Calculated properties

BEEF-vdW predicts that NbVAl (space group Imma) has an average volume per atom of 15.7 Å³/atom.
HSE12s+SOC gives Pd$_{3}$PtGe$_{4}$ (space group Pm) an average volume per atom of 16.0 Å³/atom.
DFT-PBEsol gives ordered HgSe$_{0.5}$Te$_{0.5}$ (space group P3m1) (+2.25% uniaxial deformation along [1$\bar{1}$00]) an average volume per atom of 31.8 Å³/atom.
MACE-MPA-0 (machine-learned potential) predicts that HfCuNiAl (space group P6$_{3}$mc) has an average volume per atom of 14.9 Å³/atom.
PET-OMAD-S (machine-learned potential) predicts that Zr3Ag3Cu2 (space group P-62m) has an average volume per atom of 17.6 Å³/atom.
HSE06+D3(BJ) gives In$_{3}$Ga$_{3}$S$_{3}$TeSe$_{2}$ (space group P31m) an average volume per atom of 25.3 Å³/atom.
PET-MAD-S 1.6 (machine-learned potential) gives CsZnAs (space group C2/m) an average volume per atom of 32.9 Å³/atom.
DFT-r2SCAN gives CsNaK4I6 (space group C2/m) an average volume per atom of 45.1 Å³/atom.
DFT-HSE06 gives Mn$_{2}$HgSeTe$_{2}$ (space group Cm) (remark: not the ground state) an average volume per atom of 31.3 Å³/atom.
rev-vdW-DF2 predicts that 3R-tungsten disulfide (space group R3m) (+3.6% uniaxial deformation along [11$\bar{2}$0]) has an average volume per atom of 18.3 Å³/atom. In the lab, unstrained WS2 (R3m) shows a volume of 17.74 Å³/atom (diffraction).
DFT-PBEsol predicts that MgZn$_{2}$O$_{3}$ (space group P$\bar{4}$m2) has an average volume per atom of 11.8 Å³/atom.
DFT-HSE06 predicts that ZrTaAlC (space group Cm) has an average volume per atom of 15.5 Å³/atom.
PET-OMAD-S (machine-learned potential) predicts that InSnSb (space group P6$_{3}$mc) (-2.4% uniaxial deformation along [0001]) has an average volume per atom of 28.8 Å³/atom.
SCAN predicts that In$_{2}$AlN$_{3}$ (space group P$\bar{3}$m1) (-0.8% isotropic strain within the (0001) plane) has an average volume per atom of 11.0 Å³/atom.
DFT-HSE06 gives Rb$_{2}$NaRhH$_{6}$ (space group P$\bar{3}$m1) an average volume per atom of 18.1 Å³/atom.
DFT-PBEsol predicts that molybdenum diphosphide (space group Cmc2$_{1}$) (-1% isotropic strain within the (100) plane) has an average volume per atom of 14.2 Å³/atom.